{"compound": "TiPdSi2", "space_group": "Pmc2_1", "method": "AM05", "density of states N(E) averaged over approximately EF ± 0.2 eV [states/eV per atom]": 0.428}
{"compound": "MgZnO2", "space_group": "Pmn21", "method": "HSE06@PBE", "calculated lowest direct bandgap [eV]": 3.653, "measured": "MgZnO2 (alloy, P63mc): band gap = 4.5 eV (film)"}